zinc-blende CdTe in F-43m, +1.6% uniaxial strain along [001] / DFT (r2SCAN) / volume per atom: 35.4 Å³ per atom [expt.: unstrained CdTe (F-43m): volume 34.01 Å³/atom (diffraction)]
β-SrBr2 in Fm-3m / DFT-PBE / volume per atom: 34.5 Å³ per atom [expt.: SrBr2 (P4/n): volume 32.22 Å³/atom (diffraction)]
O4 Sn1 Ti1 in Cmmm, orthorhombic / DFT-PBEsol (remark: without LO-TO splitting) / highest optical phonon frequency at Γ: 761 cm-1
TiSi3O8 in C2 / DFT-PBE / crystallographic density D_x: 2.049 g/cm³ / average distance from each atom to its closest neighbor: 1.643 angstrom / lattice parameter a: 7.426 angstrom / b: 7.610 angstrom / length of lattice vector c: 7.462 angstrom / conventional unit-cell parameter β: 90.01 degrees
In1 O2 Sc1 Se1 in P2/m, monoclinic / DFT-PBEsol / mean distance between the oxygen site and the 3 closest atoms: 2.098 angstrom
Ga3PAs2 in Imm2, -1.5% uniaxial strain along [001] / DFT-PBE / d_max from As to its first coordination shell: 2.481 angstrom / avg. transverse strain ε_T: 0.456 %
Ge2 Te5 Y2 in P-3m1, trigonal / rVV10 / lattice parameter a: 4.364 angstrom / length of lattice vector c: 17.56 angstrom / crystallographic density D_x: 5.509 g/cm³ / average distance from each atom to its closest neighbor: 3.032 angstrom / shortest Y nearest-neighbour distance: 2.994 angstrom / d_max from Y to its first coordination shell: 3.251 angstrom
In8PAs7 in I-42m, +1.5% biaxial strain in the (110) plane / DFT-PBEsol / lattice parameter a: 6.078 angstrom / length of lattice vector c: 24.58 angstrom / crystallographic density D_x: 5.391 g/cm³ / average distance from each atom to its closest neighbor: 2.623 angstrom / shortest As nearest-neighbour distance: 2.641 angstrom / d_max from As to its first coordination shell: 2.665 angstrom
Cd1 S1 Se1 Zn1 in P3m1, trigonal, (0001) plane strained biaxially by -0.75% / Stillinger-Weber (force field) (remark: without LO-TO splitting) / highest optical phonon frequency at Γ: 430 cm-1
Co2PtNi in Cmmm / DFT-PBEsol / average DOS within approximately ±0.2 eV of the Fermi level: 1.110 states/eV per atom / avg. Fermi velocity v_F: 3.193 10⁵ m/s / spin polarization around the Fermi energy: -67.45 % / maximum atom-resolved spin moment: 1.691 μB
Se1 Zn1 in P4/nmm, tetragonal, (001) plane strained biaxially by +1.5% / PET-MAD-S 1.6+D3(BJ) (machine-learned potential) / lowest optical-branch frequency at the BZ center (negative for an imaginary mode): 81.79 cm-1
Cl2 I1 K3 in P-6m2, hexagonal / GW (G0W0@PBE) / theoretical band gap: 5.66 eV
Hf1 Zn3 in Pm-3m, cubic / PET-OMAD-S (machine-learned potential) / lowest optical-branch frequency at the BZ center (negative for an imaginary mode): 107.1 cm-1
Hf3NbO8 in Amm2, +1.5% biaxial strain in the (001) plane / DFT-PBE / lattice parameter a: 3.650 angstrom / b: 7.298 angstrom / length of lattice vector c: 10.38 angstrom / crystallographic density D_x: 9.083 g/cm³ / average distance from each atom to its closest neighbor: 2.069 angstrom / shortest O nearest-neighbour distance: 2.044 angstrom
tetragonal PbTiO₃ in P4mm, tetragonal, (110) plane strained biaxially by -2% / DFT-PBEsol (remark: doubtful) / electron effective mass m*: 0.72 m_0
Bi1 Rb1 Sr1 in Imm2, orthorhombic / PET-MAD-S 1.6 (machine-learned potential) (remark: without LO-TO splitting) / highest optical phonon frequency at Γ: 111 cm-1